When ScVO4 (P2/c) is calculated with r2SCANh, the theoretical minimum direct band gap is 3.258 eV. In the lab, ScVO4 (I41/amd) shows an optical gap of 3.49 eV (77 K, lowest band of the luminescence excitation spectrum).
When NaSc₂BiO₆ (#146) (P = 4 GPa) is calculated with r2SCAN meta-GGA, the theoretical band gap Eg is 2.39 eV.
We ran r2SCAN meta-GGA on ordered Cs₀.₅Rb₀.₅LiS (#99) and found that its theoretical minimum direct band gap is 3.352 eV.
When CsNa₂CuO₂ (#139) is calculated with HSE06+BSE, the lowest direct exciton binding energy is 1.228 eV and the spectral position of the lowest-energy bright exciton is 3.109 eV.